Simulation summary

We ran MS2 on full-Heusler Co2MnGe and found that its lattice constant a is 5.670 Å. Experimentally, Co2MnGe (Fm-3m) has a = 5.743 Å (L2_1 full Heusler).

We ran SCAN on boron subphosphide (R-3m, rhombohedral) and found that its volume is 8.7 Å³/atom.

We ran optB88-vdW on Heusler Ni2NbAl and found that its formation energy is -0.45 eV/atom.

We ran vdW-DF3-opt2 on CaIrO3 (Cmcm) and found that its spin moment of Ir is 0.27 μB.

When AlB2-type MnB2 (P6/mmm) is calculated with BLYP, the lattice constant a is 3.002 Å and the lattice constant c is 3.070 Å. Experiment gives it a = 3.007, c = 3.037 Å (AlB2 type).

When Ba4Ga4SnSe12 (P-42_1c, tetragonal) (structure from r2SCAN with the rVV10 vdW correction) is calculated with B3LYP, the calculated band gap is 2.72 eV. Measurements on it find a band gap of 2.16 eV (tetragonal).

When thallium selenoiodide (P4/mnc, tetragonal) is calculated with r2SCAN, the calculated band gap is 1.91 eV. Experimentally, it has a band gap of 1.86 eV.

We ran LDA on cubic calcium titanate (Pm-3m, cubic) and found that its formation energy is -3.46 eV/atom. In experiments on CaTiO3 (perovskite, orthorhombic, Pnma), the formation enthalpy is -1661 kJ/mol (298 K).